Computed values

Compound; Space group; Case; Method; Remark; Highest Γ-point phonon frequency [cm⁻¹]; experiment
Ru2Ir2Co; R3m; -; PET-OMat-S (machine-learned potential); without LO-TO splitting; 246; -
SiGe; P3m1; -; PET-OMAD-S (machine-learned potential); without LO-TO splitting; 473; Si0.5Ge0.5 (diamond-type random alloy, Fd-3m): highest zone-centre phonon 490 cm⁻¹ (film, 300 K, Raman scattering)
VMoCo2Si2; P-4m2; -; SevenNet-l3i5 (machine-learned potential); without LO-TO splitting; 396; -
LiRuIn2; Fm-3m; +4.5% biaxial strain parallel to (110); DFT-PBE; "doubtful: the differences between the cells may be largely numerical noise or rounding; without LO-TO splitting"; 340; -